## CoMn2Ge (space group F-43m, No. 216)
rSCAN results
volume: 13.1 Å³/atom

## Ga3In5As5Sb3 (space group R3m, No. 160), biaxially strained by +1.2% in the (0001) plane
DFT (r2SCAN) results
volume: 29.4 Å³/atom

## Sn4RhIr (space group P4/mmm, No. 123)
BLYP results
volume: 23.7 Å³/atom

## GaIrTiSr (space group F-43m, No. 216)
PET-OMAD-S (machine-learned potential) results
volume: 17.6 Å³/atom

## Sn3Ge4SeTe6 (space group C2/m, No. 12)
DFT-PBEsol results
volume: 27.4 Å³/atom

## U2RuGa8 (space group P4/mmm), +2.4% uniaxial strain along [001]
DFT-PBEsol results
remark: not the ground state
volume: 18.0 Å³/atom
lab value: unstrained U2RuGa8 (P4/mmm): volume = 18.53 Å³/atom (diffraction)

## MgNiO2 (space group P4/mmm)
DFT (r2SCAN) results
volume: 9.2 Å³/atom

## GaSbSe (space group Cm, No. 8), at a pressure of 4 GPa
rev-vdW-DF2 results
volume: 26.1 Å³/atom

## CaPd5 (space group F-43m)
PET-OMat-S (machine-learned potential) results
volume: 17.7 Å³/atom
lab value: CaPd5 (P6/mmm): volume = 16.15 Å³/atom (diffraction)

## InScSe2O8 (space group P-3m1, No. 164)
MACE-MPA-0 (machine-learned potential) results
volume: 17.9 Å³/atom

## GaNiMg2O6 (space group R3, No. 146), biaxially strained by +1% in the (0001) plane
MACE-MPA-0 (machine-learned potential) results
volume: 10.1 Å³/atom

## CsRbCd2Bi2 (space group P4mm)
PET-MAD-S 1.6 (machine-learned potential) results
volume: 37.8 Å³/atom

## AlCoMn2 (space group F-43m, No. 216)
DFT (r2SCAN) results
volume: 12.9 Å³/atom

## HfTi3O8 (space group Immm)
r2SCAN+D3(BJ)-ATM results
volume: 10.9 Å³/atom

## GaAl6P4As3 (space group R3m, No. 160), biaxially strained by -1.6% in the (0001) plane
DFT-PBEsol results
volume: 21.0 Å³/atom

## CH7P7O4 (space group Pc), at 4.5 GPa
rVV10 results
volume: 12.2 Å³/atom

## ZrAu3 (space group Pmmn)
DFT (r2SCAN) results
volume: 18.3 Å³/atom

## Mo2TiWTe8 (space group Imm2, No. 44), under uniaxial strain of -1.2% in the [010] direction
rev-vdW-DF2 results
volume: 25.4 Å³/atom

## GaZn2Pd4Mg (space group Cmmm, No. 65)
DFT-PBEsol results
remark: doubtful: it relaxed to a cell whose proportions differ from the given one's by over 8%
volume: 14.2 Å³/atom

## TiSc2Mg2 (space group I4/mmm, No. 139)
DFT (r2SCAN) results
volume: 22.1 Å³/atom

## Sc2TaN3O (space group Immm)
BEEF-vdW results
volume: 12.9 Å³/atom

## Ba2AgTl4Al3 (space group P-4m2)
DFT (r2SCAN) results
volume: 27.6 Å³/atom

## Tl2VF4 (space group I4/mmm, No. 139), biaxially strained by -3% in the (110) plane
DFT (r2SCAN) results
volume: 16.6 Å³/atom

## ordered Mg0.4Hg0.6Te (space group I-4m2, No. 119), biaxially strained by -0.8% in the (001) plane
hybrid DFT (HSE06) results
volume: 34.5 Å³/atom

## FeRh2Ga (space group P4/mmm)
r2SCAN+rVV10 results
volume: 13.3 Å³/atom

## PtTiTe4 (space group P2/m, No. 10), at a pressure of 2 GPa
r2SCAN+D3(BJ) results
volume: 25.6 Å³/atom

## CuGeF6 (space group P3, No. 143)
DFT (r2SCAN) results
volume: 11.8 Å³/atom

## Nb7Ru (space group I4/mmm)
PET-OMat-S (machine-learned potential) results
volume: 17.7 Å³/atom

## InSc2Al4N7 (space group R3m), -1% biaxial strain in the (0001) plane
DFT (r2SCAN) results
volume: 12.1 Å³/atom

## In3Cu4Ni4Pd (space group P3m1, No. 156), at a pressure of 9 GPa
DFT (r2SCAN) results
volume: 12.9 Å³/atom

## MnCd2Bi3S6 (space group C2/m)
hybrid DFT (HSE06) results
remark: not the ground state
volume: 24.6 Å³/atom

## SnGaIrCa (space group Cmc21, No. 36), at a pressure of 2 GPa
hybrid DFT (HSE06) results
volume: 20.1 Å³/atom